Relaxed structures from a DFT study of Co on Pb's site in PbZrO3 (Pbam)

They can include metastable forms and reference structures, such as a clean host or a free molecule. Learned potentials proposed many of the starting structures, and made any amorphous part.

A periodic cell (CoO48Pb15Zr16, charge -2, atomic moments summing to 1.1 μB), relaxed in r2SCAN:
80
Lattice="-5.9157 0 8.2202 5.9157 0 8.2202 0 11.8259 0" pbc="T T T"
O -0.005 3.027 1.627
Zr -1.39 7.402 2.048
Zr -1.469 1.494 2.082
Zr 1.406 4.42 2.074
O -0.214 9.089 2.053
O 0.271 0.259 2.18
O 0.089 6.005 2.182
Co 0.1 0.395 4.106
O -1.428 1.866 4.107
O 1.646 4.123 4.106
Pb -1.811 4.58 4.101
O -1.656 7.504 4.107
Pb 1.792 7.454 4.133
O 1.824 10.036 4.107
Pb -1.552 10.289 4.114
O 3.044 5.864 5.782
O -2.851 5.803 5.88
O 0.272 0.26 6.032
O 0.107 6.019 6.029
O -2.797 11.699 6.037
Zr -1.47 1.495 6.132
Zr 1.409 4.416 6.139
Zr 1.515 10.395 6.119
Zr 4.358 1.466 6.157
Zr -1.39 7.4 6.167
O -0.219 9.091 6.158
Zr -4.402 10.384 6.167
O 3.211 11.603 6.184
O -3.221 8.646 6.305
O 2.698 8.655 6.407
O -2.889 2.983 6.5
O 3.028 2.994 6.467
O -0.008 3.03 6.581
O -1.204 1.1 8.235
O 4.711 1.093 8.198
Pb -4.728 1.558 8.224
Pb 1.187 1.558 8.217
Pb -1.761 4.335 8.164
O -4.175 4.84 8.227
O 1.739 4.84 8.206
O -1.739 7.148 8.209
O 4.175 7.156 8.224
Pb -4.178 7.45 8.214
Pb 1.736 7.45 8.223
Pb 4.624 10.425 8.156
O -4.72 10.545 8.207
O 1.204 10.543 8.225
Pb 4.162 4.331 8.267
Pb -1.296 10.427 8.29
O 3.033 2.989 9.934
O 0.067 2.937 9.987
O -2.884 2.999 9.971
O -3.201 8.673 10.008
O 2.702 8.652 10.131
O -0.273 9.107 10.137
O -2.709 11.609 10.242
Zr -1.56 1.467 10.277
Zr 1.412 4.466 10.255
Zr -1.437 7.403 10.259
Zr -4.4 10.391 10.318
Zr 1.515 10.381 10.267
O 0.065 6.014 10.441
O 3.113 11.705 10.4
O 0.169 0.155 10.549
O 3.055 5.812 10.556
O -2.879 5.868 10.646
Pb 1.159 1.468 12.321
O -1.307 1.772 12.327
O 1.645 4.112 12.327
Pb -1.836 4.496 12.319
Pb 1.795 7.49 12.33
O -1.671 7.808 12.328
O 1.296 10.032 12.328
Pb -1.316 10.27 12.333
O 0.173 0.158 14.101
O 0.074 6.02 14.214
Zr 1.414 4.462 14.398
Zr -1.43 7.399 14.398
O -0.282 9.114 14.513
O 0.06 2.943 14.674

A periodic cell (CoO48Pb15Zr16, atomic moments summing to 1 μB), relaxed in r2SCAN with forces of up to 0.20 eV/Å left:
80
Lattice="-5.9157 0 8.2202 5.9157 0 8.2202 0 11.8259 0" pbc="T T T"
O 0.022 3.01 1.612
Zr -1.381 7.408 2.037
O -0.216 9.103 2.012
Zr 1.415 4.399 2.067
O 0.098 6.007 2.213
O 0.206 0.219 2.263
Co 0.293 0.329 4.106
O -1.146 1.653 4.107
O 1.648 4.168 4.107
Pb -1.82 4.556 4.104
Pb 1.784 7.247 4.108
O -1.655 7.684 4.107
Pb -1.58 10.14 4.115
O 1.424 10.55 4.107
O -2.869 5.864 5.802
O 3.022 5.903 5.765
O 0.206 0.218 5.949
O 0.101 6.01 6
O -2.811 11.727 6.019
Zr 1.417 4.399 6.147
Zr -1.504 1.513 6.168
Zr 4.364 1.46 6.151
Zr -1.379 7.406 6.178
O -0.22 9.107 6.2
Zr -4.385 10.38 6.182
Zr 1.562 10.367 6.179
O 3.183 11.647 6.221
O -3.172 8.703 6.314
O 2.725 8.698 6.338
O -2.844 3.033 6.412
O 3.07 3.036 6.451
O 0.021 3.011 6.598
O -1.174 1.092 8.214
O 4.742 1.089 8.219
Pb -4.731 1.56 8.228
Pb 1.187 1.562 8.207
Pb -1.717 4.36 8.204
Pb 4.198 4.36 8.227
O -4.131 4.856 8.222
O 1.784 4.856 8.212
O -1.757 7.151 8.216
O 4.159 7.15 8.219
Pb -4.155 7.4 8.218
Pb 1.761 7.403 8.219
Pb 4.625 10.393 8.181
O -4.747 10.638 8.214
O 1.17 10.638 8.219
Pb -1.29 10.397 8.258
O 0.094 2.924 9.973
O -2.84 3.042 9.988
O 3.074 3.035 10.02
O -3.186 8.7 10.097
O 2.748 8.708 10.115
O -0.245 9.116 10.129
O -2.736 11.649 10.209
Zr -1.552 1.46 10.282
Zr 4.411 1.512 10.266
Zr 1.412 4.459 10.259
Zr -1.41 7.414 10.283
Zr -4.355 10.366 10.256
Zr 1.532 10.379 10.253
O 0.075 6.012 10.392
O 3.099 11.733 10.414
O 0.134 0.126 10.616
O 3.043 5.867 10.633
O -2.898 5.907 10.67
Pb 1.167 1.452 12.323
O -1.319 1.8 12.327
O 1.613 4.149 12.327
Pb -1.817 4.444 12.32
Pb 1.784 7.395 12.335
O -1.584 7.781 12.328
O 1.388 10.049 12.327
Pb -1.155 10.29 12.332
O 0.138 0.128 14.037
O 0.084 6.021 14.264
Zr 1.413 4.457 14.394
Zr -1.411 7.413 14.373
O -0.25 9.119 14.524
O 0.089 2.928 14.685

A periodic cell (CoO48Pb15Zr16, atomic moments summing to 3 μB), relaxed in r2SCAN with forces of up to 0.11 eV/Å left:
80
Lattice="-5.9157 0 8.2202 5.9157 0 8.2202 0 11.8259 0" pbc="T T T"
O 0.006 3.019 1.618
Zr -1.391 7.392 2.029
O -0.23 9.109 2.032
Zr 1.409 4.399 2.067
O 0.1 6.014 2.23
O 0.235 0.256 2.286
Co 0.399 0.443 4.107
O -1.268 1.74 4.111
O 1.645 4.162 4.108
Pb -1.816 4.52 4.103
Pb 1.782 7.259 4.109
O -1.669 7.728 4.108
Pb -1.436 10.095 4.11
O 1.447 10.414 4.106
O -2.867 5.871 5.799
O 3.029 5.892 5.769
O 0.255 0.283 5.933
O 0.111 6.029 5.987
Zr 4.365 1.456 6.148
Zr 1.41 4.403 6.147
O -2.811 11.734 6.074
Zr -1.539 1.527 6.173
Zr -1.39 7.394 6.185
O -0.242 9.126 6.175
Zr 1.575 10.338 6.182
Zr -4.371 10.38 6.178
O 3.186 11.632 6.201
O -3.177 8.694 6.336
O -2.865 3.035 6.441
O 2.727 8.686 6.363
O 3.053 3.021 6.455
O -0.007 3.038 6.6
O -1.179 1.091 8.216
O 4.737 1.089 8.216
Pb 1.177 1.538 8.158
Pb -1.717 4.357 8.23
Pb 4.198 4.352 8.202
O -4.146 4.859 8.223
O 1.774 4.863 8.212
O -1.742 7.148 8.216
O 4.172 7.143 8.217
Pb -4.16 7.4 8.205
Pb 1.755 7.394 8.239
Pb 4.631 10.397 8.185
O -4.756 10.619 8.221
O 1.162 10.623 8.21
Pb -4.743 1.548 8.253
Pb -1.288 10.4 8.26
O 0.078 2.934 9.973
O -2.851 3.033 9.987
O 3.063 3.043 9.996
O -3.179 8.691 10.067
O 2.749 8.704 10.095
O -0.241 9.109 10.146
O -2.741 11.641 10.226
Zr -1.549 1.458 10.284
Zr 4.38 1.524 10.265
Zr 1.409 4.45 10.258
Zr -1.406 7.407 10.285
Zr -4.34 10.339 10.251
Zr 1.543 10.38 10.256
O 0.08 6.012 10.401
O 3.09 11.746 10.356
O 0.135 0.126 10.611
O 3.038 5.878 10.637
O -2.894 5.899 10.665
Pb 1.165 1.441 12.321
O -1.32 1.797 12.327
O 1.633 4.132 12.328
Pb -1.827 4.436 12.321
Pb 1.785 7.4 12.333
O -1.606 7.782 12.328
O 1.422 10.065 12.327
Pb -1.164 10.282 12.334
O 0.146 0.134 14.046
O 0.088 6.023 14.25
Zr 1.408 4.455 14.396
Zr -1.408 7.407 14.372
O -0.248 9.116 14.502
O 0.073 2.94 14.688

A periodic cell (CoO48Pb15Zr16, charge +2, atomic moments summing to 2.8 μB), relaxed in r2SCAN with forces of up to 0.24 eV/Å left:
80
Lattice="-5.9157 0 8.2202 5.9157 0 8.2202 0 11.8259 0" pbc="T T T"
O -0.204 9.032 1.868
Zr -1.407 7.359 2.036
Zr 1.493 4.417 2.119
O -0.052 5.795 2.223
O 0.368 2.506 2.353
O -0.033 0.021 2.572
Co 0.391 1.379 3.751
O -1.475 1.859 4.078
Pb -1.794 4.545 4.05
O -1.612 7.75 4.112
O 1.32 9.929 4.112
Pb -1.177 10.139 4.112
O 1.689 4.107 4.167
Pb 1.789 7.327 4.188
O 0.374 0.481 5.245
O -2.869 5.868 5.829
O 3.044 5.874 5.859
O 0.132 6.049 6.016
Zr 4.364 1.48 6.138
Zr 1.611 10.345 6.127
O -2.773 11.724 6.123
O 3.142 11.676 6.117
Zr -1.533 1.553 6.183
Zr 1.415 4.421 6.169
Zr -1.399 7.387 6.195
Zr -4.333 10.37 6.161
O -0.298 9.189 6.271
O -3.198 8.668 6.367
O 2.73 8.717 6.378
O -2.871 2.973 6.47
O 3.09 3.048 6.457
O 0.027 2.976 6.556
Pb -4.665 1.408 8.047
Pb 4.151 4.438 8.126
O 1.105 10.704 8.14
O -1.135 1.06 8.19
O 4.799 1.231 8.242
Pb 1.209 1.564 8.249
Pb -1.735 4.399 8.248
O 1.806 4.832 8.234
O -1.767 7.087 8.223
O 4.161 7.107 8.215
Pb -4.163 7.387 8.215
Pb 1.744 7.395 8.247
Pb -1.29 10.325 8.24
Pb 4.691 10.26 8.166
O -4.747 10.697 8.24
O -4.202 4.708 8.257
O 0.209 2.807 10.03
O -2.721 3.103 10.039
O 3.16 3.129 9.996
O -3.139 8.725 10.024
O 2.791 8.752 10.047
O -0.18 8.984 10.063
Zr 4.212 1.453 10.165
Zr 1.482 10.323 10.224
O 2.871 0.03 10.294
Zr -1.562 1.425 10.275
Zr 1.41 4.476 10.29
Zr -1.432 7.384 10.296
Zr -4.346 10.309 10.299
O -0.042 5.885 10.398
O -2.973 11.806 10.363
O -2.988 5.881 10.636
O -0.008 11.822 10.637
O 2.959 5.938 10.655
Pb 1.129 1.476 12.274
O -1.325 1.799 12.326
O 1.651 4.091 12.329
Pb -1.794 4.394 12.329
O -1.638 7.753 12.335
O 1.375 10.043 12.327
Pb 1.814 7.417 12.382
Pb -1.119 10.35 12.386
O 0.146 0.116 14.11
O 0.101 6 14.258
Zr 1.431 4.441 14.388
Zr -1.392 7.368 14.365
O 0.124 2.886 14.578
O -0.22 9.08 14.565

A periodic cell (CoO48Pb15Zr16, charge +2, atomic moments summing to 4.7 μB), relaxed in r2SCAN with forces of up to 0.19 eV/Å left:
80
Lattice="-5.9157 0 8.2202 5.9157 0 8.2202 0 11.8259 0" pbc="T T T"
O -0.195 9.007 1.864
Zr -1.408 7.361 2.033
Zr 1.45 4.375 2.114
O -0.057 5.801 2.226
O 0.319 2.577 2.327
O -0.038 0.013 2.556
Co 0.375 1.326 3.805
Pb -1.812 4.489 4.01
O -1.484 1.817 4.088
O -1.614 7.771 4.112
O 1.303 9.933 4.111
Pb -1.172 10.144 4.099
O 1.702 4.131 4.165
Pb 1.783 7.316 4.187
O 0.386 0.474 5.407
O -2.835 5.836 5.794
O 3.063 5.873 5.864
O 0.152 6.071 6.019
Zr 4.369 1.485 6.126
Zr 1.597 10.389 6.114
O -2.762 11.7 6.142
O 3.177 11.66 6.111
Zr -1.516 1.524 6.199
Zr 1.413 4.424 6.165
Zr -1.396 7.381 6.191
Zr -4.337 10.366 6.17
O -0.304 9.189 6.276
O -3.208 8.647 6.362
O 2.724 8.729 6.368
O -2.878 2.955 6.481
O 3.074 3.039 6.46
O 0.001 3.016 6.567
Pb -4.667 1.422 8.056
Pb 4.152 4.439 8.102
O 1.114 10.696 8.145
O -1.137 1.056 8.202
O 4.791 1.218 8.224
Pb 1.214 1.55 8.218
Pb -1.748 4.382 8.245
O -4.193 4.731 8.25
O 1.808 4.847 8.231
O -1.77 7.077 8.217
O 4.16 7.106 8.214
Pb -4.175 7.385 8.239
Pb 1.741 7.422 8.211
Pb -1.282 10.316 8.244
Pb 4.687 10.279 8.175
O -4.75 10.692 8.243
O 0.207 2.807 10.019
O -2.72 3.109 10.034
O 3.163 3.139 9.994
O -3.13 8.739 10.024
O 2.792 8.75 10.047
Zr 4.242 1.472 10.149
O -0.173 8.983 10.059
Zr 1.492 10.333 10.229
O 2.874 0.046 10.286
Zr -1.564 1.423 10.278
Zr 1.401 4.466 10.268
Zr -1.437 7.378 10.294
Zr -4.358 10.312 10.298
O -0.041 5.883 10.401
O -2.982 11.811 10.383
O -2.985 5.887 10.636
O -0.009 11.82 10.638
O 2.966 5.923 10.684
Pb 1.156 1.461 12.262
O -1.315 1.809 12.32
O 1.66 4.076 12.319
Pb -1.81 4.415 12.302
O -1.622 7.759 12.335
O 1.381 10.047 12.33
Pb 1.806 7.415 12.38
Pb -1.122 10.343 12.386
O 0.167 0.134 14.115
O 0.129 6.021 14.266
Zr 1.433 4.431 14.38
Zr -1.391 7.377 14.365
O 0.108 2.908 14.595
O -0.231 9.099 14.564

A periodic cell (CoO48Pb15Zr16, charge +3, atomic moments summing to 1.9 μB), relaxed in r2SCAN:
80
Lattice="-5.9157 0 8.2202 5.9157 0 8.2202 0 11.8259 0" pbc="T T T"
O -0.002 8.905 1.681
O 0.535 2.433 1.825
Zr -1.391 7.334 2.07
O -0.092 5.745 2.16
O -0.076 11.789 2.221
O -1.3 1.821 4.058
O 1.657 4.006 4.077
O -1.6 7.797 4.085
O 1.458 10.129 4.089
Pb 1.169 1.592 4.173
Pb -1.761 4.452 4.181
Pb 1.823 7.313 4.247
Pb -1.229 10.312 4.405
O 0.093 0.091 5.793
O 3.019 5.898 5.777
O -2.907 5.956 5.777
O -2.799 11.711 5.931
O 0.086 5.975 5.954
Zr -1.55 1.502 6.164
Zr 1.475 4.438 6.162
Zr -1.388 7.383 6.168
Zr -4.391 10.45 6.165
Zr 1.61 10.4 6.19
O 3.063 11.814 6.217
O 0.191 2.84 6.273
O -2.735 3.143 6.268
O -0.241 9.134 6.265
O 2.801 8.749 6.418
O -3.177 8.767 6.377
O 3.127 3.027 6.455
Pb -4.165 7.379 8.13
O -1.186 1.252 8.184
Pb 1.238 1.49 8.155
Pb -1.655 4.438 8.177
Pb 4.203 4.469 8.157
O -4.079 4.772 8.197
O 1.788 4.761 8.2
O -1.73 7.035 8.198
O 4.189 7.035 8.21
O 1.175 10.726 8.21
O 5.077 1.153 8.307
Pb 1.795 7.46 8.307
Pb 4.616 10.225 8.28
Pb -1.192 10.313 8.303
O -4.813 11.076 8.257
Co -5.085 0.864 9.145
O -2.928 8.934 9.936
O -0.004 8.854 9.948
O 2.979 8.962 9.89
O 3.257 3.208 10.011
O -3.485 0.446 10.073
O -2.575 3.306 10.095
Zr -1.57 1.52 10.22
O 0.243 2.737 10.158
Zr -4.402 4.46 10.228
O 2.765 0.183 10.338
Zr 4.243 1.505 10.316
Zr 1.438 4.481 10.257
Zr -1.398 7.385 10.287
Zr -4.388 10.206 10.324
Zr 1.497 10.359 10.288
O -0.135 5.771 10.386
O 2.844 6.091 10.54
O -0.273 11.661 10.512
O -3.077 6.016 10.637
Pb 1.115 1.629 12.299
O -1.5 1.7 12.304
O 1.716 4.156 12.289
Pb -1.712 4.356 12.251
O -1.569 7.758 12.33
O 1.322 10.044 12.337
Pb 1.782 7.369 12.446
Pb -1.178 10.427 12.418
O 0.016 0.017 13.931
O 0.108 2.927 14.301
O 0.155 6.045 14.279
Zr -1.426 1.499 14.417
Zr 1.448 4.412 14.389
Zr -1.372 7.395 14.382
O -0.173 9.078 14.753

A periodic cell (CoO48Pb15Zr16, charge +1, atomic moments summing to 1.9 μB), relaxed in r2SCAN with forces of up to 0.20 eV/Å left:
80
Lattice="-5.9157 0 8.2202 5.9157 0 8.2202 0 11.8259 0" pbc="T T T"
Zr -1.386 7.327 2.037
O 0.115 2.91 2.122
O -0.247 9.064 2.082
O 0.142 6 2.203
O 0.051 0.006 2.352
Pb 1.218 1.672 3.879
Pb -1.694 4.281 3.893
Pb 1.771 7.411 3.929
Pb -1.149 10.284 3.93
O -1.597 7.589 4.148
O 1.313 10.007 4.124
O -1.31 1.688 4.165
O 1.619 4.226 4.151
O -2.697 5.61 6.037
O -0.148 11.61 6.035
O 3.007 11.812 6.021
Zr 4.397 1.428 6.14
O 3.264 3.164 6.148
Zr 1.581 10.375 6.122
Zr -1.383 1.417 6.177
Zr 1.487 4.451 6.161
O 2.921 6.018 6.188
Zr -1.411 7.347 6.155
Zr -4.379 10.251 6.203
O -3.109 0.124 6.335
O -3.076 8.685 6.318
O 0.16 2.824 6.365
O 0.074 5.901 6.402
O 2.851 8.803 6.401
O -3.055 2.726 6.49
O -0.012 8.791 6.526
Co -4.383 1.449 6.616
Pb 1.638 7.445 7.87
Pb -1.696 4.612 8.054
Pb -1.085 10.361 8.138
O 4.311 1.631 8.223
Pb 4.211 4.071 8.186
O -4.105 4.763 8.237
O 4.459 7.533 8.232
Pb 4.681 10 8.182
O 1.279 10.549 8.235
O -1.116 1.187 8.267
Pb 1.277 1.662 8.251
O 1.826 4.282 8.255
O -1.807 7.067 8.264
Pb -4.204 7.508 8.296
O -4.659 10.159 8.262
Zr 4.469 1.411 10.218
O 0.244 2.786 10.171
Zr -4.432 4.435 10.213
O -3.214 8.619 10.229
O -0.211 9.032 10.197
Zr -1.543 1.418 10.257
Zr 1.468 4.491 10.288
O 0.06 5.935 10.323
Zr -1.404 7.344 10.287
O 2.777 8.692 10.294
Zr -4.359 10.379 10.264
Zr 1.571 10.356 10.253
O -2.805 3.024 10.354
O 3.143 3.03 10.37
O -2.87 11.728 10.442
O 3.064 5.843 10.513
O 3.012 11.792 10.461
O 0.07 0 10.551
O -2.89 5.863 10.633
Pb 1.331 1.562 11.898
Pb -1.769 4.235 12.229
Pb 1.852 7.543 12.154
Pb -1.141 10.194 12.195
O -1.195 1.721 12.343
O -1.617 7.701 12.344
O 1.63 4.168 12.355
O 1.342 10.064 12.371
O 0.049 5.913 14.308
Zr 1.472 4.505 14.377
Zr -1.396 7.336 14.361
O -0.223 9.106 14.432
O 0.223 0.19 14.509
O 0.283 2.771 14.687

A periodic cell (CoO48Pb15Zr16, charge -2, atomic moments summing to 1.2 μB), relaxed in r2SCAN with forces of up to 0.14 eV/Å left:
80
Lattice="-5.9157 0 8.2202 5.9157 0 8.2202 0 11.8259 0" pbc="T T T"
O -0.133 8.935 1.899
O 0.293 2.698 1.975
Zr 1.427 4.416 2.026
Zr -1.415 7.353 2.08
O -0.047 5.839 2.163
O -0.066 11.709 2.431
Pb 1.804 7.402 4.035
O -1.329 1.798 4.105
O 1.651 4.068 4.102
O -1.673 7.708 4.117
O 1.365 9.966 4.115
Pb -1.167 10.384 4.075
Pb 1.181 1.554 4.167
Pb -1.773 4.311 4.242
O -3.022 5.938 5.804
O -0.061 11.736 5.81
O 2.834 6.016 5.918
O 2.947 0.036 5.967
O -0.125 5.776 5.966
O -2.944 11.82 5.99
Zr 1.566 10.391 6.148
Zr -1.533 1.44 6.167
Zr 4.453 1.463 6.209
O 0.275 2.701 6.219
O -2.632 3.186 6.249
Zr 1.451 4.456 6.154
Zr -1.419 7.348 6.165
Zr -4.375 10.414 6.161
O 3.175 3.097 6.393
O -3.122 8.728 6.372
O 2.839 8.816 6.449
O -0.113 8.901 6.47
O 4.679 1.113 8.217
O -1.164 1.296 8.218
Pb 1.283 1.7 8.216
Co -5.631 2.768 8.218
Pb -1.66 4.383 8.218
O 1.343 4.434 8.216
Pb 4.22 4.438 8.217
O -4.07 4.595 8.218
O -1.766 7.018 8.217
O 4.282 7.293 8.217
Pb 1.831 7.531 8.229
Pb -4.171 7.611 8.222
Pb -1.113 10.249 8.22
Pb 4.737 10.151 8.225
O -4.662 10.409 8.217
O 1.208 10.689 8.216
O 3.178 3.102 10.041
O 2.849 8.827 9.978
O -0.102 8.891 9.957
O -3.109 8.74 10.053
Zr 4.452 1.463 10.225
O 0.279 2.699 10.214
O -2.627 3.193 10.183
Zr -1.533 1.442 10.269
Zr 1.45 4.458 10.279
Zr -1.421 7.349 10.272
Zr -4.374 10.416 10.275
Zr 1.564 10.393 10.288
O -2.951 0.004 10.447
O 2.94 0.043 10.465
O -0.137 5.765 10.462
O 2.823 6.027 10.499
O -3.03 5.946 10.631
O -0.065 11.733 10.623
Pb -1.773 4.32 12.196
Pb 1.18 1.557 12.268
O -1.328 1.801 12.329
O 1.651 4.072 12.331
O -1.671 7.71 12.317
O 1.366 9.964 12.318
Pb 1.802 7.407 12.418
Pb -1.169 10.383 12.367
O -0.061 11.712 13.998
O -0.04 5.846 14.269
Zr 1.427 4.417 14.411
Zr -1.416 7.355 14.358
O 0.294 2.699 14.46
O -0.14 8.941 14.529

A periodic cell (CoO48Pb15Zr16, charge -1, atomic moments summing to 2 μB), relaxed in r2SCAN with forces of up to 0.19 eV/Å left:
80
Lattice="-5.9157 0 8.2202 5.9157 0 8.2202 0 11.8259 0" pbc="T T T"
O -0.158 8.943 1.843
O 0.232 2.759 1.875
Zr 1.462 4.432 2.035
Zr -1.413 7.341 2.067
O -0.005 5.858 2.156
O -0.047 11.73 2.442
Pb 1.821 7.401 4.047
O -1.313 1.81 4.115
O 1.635 4.053 4.096
O -1.639 7.711 4.11
O 1.343 9.949 4.112
Pb -1.168 10.374 4.096
Pb 1.169 1.484 4.194
Pb -1.794 4.354 4.159
O -2.989 5.92 5.777
O -0.029 11.765 5.793
O 2.93 0.02 5.945
O 2.906 5.93 5.866
O -0.085 5.809 6.012
O -2.92 11.788 5.97
Zr 1.433 4.439 6.14
Zr 1.553 10.357 6.148
Zr -1.55 1.447 6.172
Zr 4.426 1.43 6.176
Zr -1.423 7.355 6.162
Zr -4.374 10.401 6.167
O 0.263 2.721 6.308
O -2.657 3.163 6.297
O 3.179 3.079 6.378
O -3.139 8.714 6.357
O 2.808 8.758 6.425
O -0.137 8.932 6.45
O 4.632 1.105 8.217
O -1.158 1.185 8.218
Pb 1.263 1.565 8.215
Co -5.614 2.527 8.217
Pb -1.688 4.394 8.213
Pb 4.117 4.431 8.218
O 1.634 4.613 8.217
O -4.051 4.726 8.216
O -1.778 7.02 8.218
O 4.184 7.133 8.217
Pb -4.174 7.546 8.221
Pb 1.79 7.49 8.222
Pb 4.764 10.219 8.221
Pb -1.149 10.271 8.219
O -4.672 10.47 8.217
O 1.205 10.694 8.216
O 2.814 8.764 10.008
O -0.134 8.93 9.981
O 0.264 2.72 10.124
O 3.18 3.079 10.057
O -2.655 3.168 10.135
O -3.135 8.718 10.075
Zr -1.551 1.448 10.263
Zr 4.426 1.429 10.259
Zr 1.434 4.44 10.294
Zr -1.422 7.356 10.275
Zr -4.372 10.402 10.269
Zr 1.553 10.356 10.287
O -0.09 5.803 10.421
O 2.928 0.021 10.489
O -2.922 11.792 10.468
O 2.903 5.933 10.566
O -0.029 11.766 10.641
O -2.991 5.922 10.655
Pb 1.169 1.487 12.242
O -1.313 1.813 12.319
O 1.634 4.054 12.337
Pb -1.791 4.359 12.276
O -1.638 7.71 12.325
O 1.343 9.95 12.322
Pb -1.167 10.372 12.341
Pb 1.819 7.399 12.391
O -0.045 11.732 13.989
O -0.003 5.859 14.277
Zr 1.463 4.432 14.398
Zr -1.411 7.344 14.369
O 0.233 2.759 14.559
O -0.161 8.946 14.589

A periodic cell (CoO48Pb15Zr16, charge -2, atomic moments summing to 1.2 μB), relaxed in r2SCAN with forces of up to 0.13 eV/Å left:
80
Lattice="-5.9157 0 8.2202 5.9157 0 8.2202 0 11.8259 0" pbc="T T T"
O -0.123 8.926 1.87
O 0.295 2.695 1.972
Zr 1.423 4.418 2.025
Zr -1.414 7.363 2.075
O -0.056 5.835 2.161
O -0.079 11.701 2.419
O -1.323 1.796 4.107
O 1.638 4.064 4.101
Pb 1.8 7.392 4.062
O -1.668 7.718 4.116
O 1.357 9.971 4.115
Pb -1.175 10.398 4.086
Pb 1.182 1.562 4.176
Pb -1.786 4.327 4.221
O -3.025 5.943 5.792
O -0.063 11.738 5.813
O 2.841 6.003 5.888
O 2.94 0.039 5.967
O -0.119 5.787 5.963
O -2.943 11.822 5.981
Zr 1.561 10.389 6.148
Zr -1.54 1.45 6.169
Zr 4.45 1.468 6.206
O 0.274 2.701 6.233
Zr 1.444 4.455 6.158
Zr -1.423 7.354 6.165
Zr -4.376 10.414 6.16
O -2.638 3.188 6.256
O 3.173 3.099 6.38
O -3.114 8.739 6.392
O 2.827 8.804 6.438
O -0.117 8.906 6.473
O 4.666 1.11 8.217
O -1.165 1.282 8.218
Pb 1.276 1.666 8.217
Co -5.638 2.761 8.218
Pb -1.664 4.397 8.219
Pb 4.219 4.44 8.218
O 1.355 4.471 8.216
O -4.061 4.613 8.218
O -1.768 7.004 8.218
O 4.253 7.261 8.217
Pb 1.818 7.536 8.227
Pb -4.18 7.606 8.223
Pb 4.761 10.2 8.227
Pb -1.12 10.253 8.22
O -4.666 10.447 8.217
O 1.212 10.699 8.217
O -3.102 8.75 10.036
O 2.839 8.817 9.988
O -0.106 8.897 9.958
O 3.177 3.105 10.056
Zr 4.45 1.468 10.229
O 0.278 2.699 10.2
O -2.634 3.195 10.177
Zr -1.541 1.454 10.269
Zr 1.443 4.457 10.276
Zr -1.424 7.355 10.273
Zr -4.374 10.416 10.277
Zr 1.561 10.392 10.289
O -2.949 0.006 10.457
O 2.934 0.046 10.467
O -0.13 5.777 10.469
O 2.831 6.015 10.532
O -3.034 5.952 10.643
O -0.067 11.737 10.621
Pb -1.788 4.337 12.215
Pb 1.179 1.562 12.261
O -1.322 1.8 12.327
O 1.64 4.069 12.333
O -1.667 7.72 12.319
O 1.358 9.968 12.319
Pb 1.801 7.396 12.393
Pb -1.175 10.4 12.356
O -0.071 11.707 14.009
O -0.048 5.843 14.271
Zr 1.424 4.418 14.413
Zr -1.414 7.366 14.364
O 0.294 2.696 14.463
O -0.13 8.933 14.561
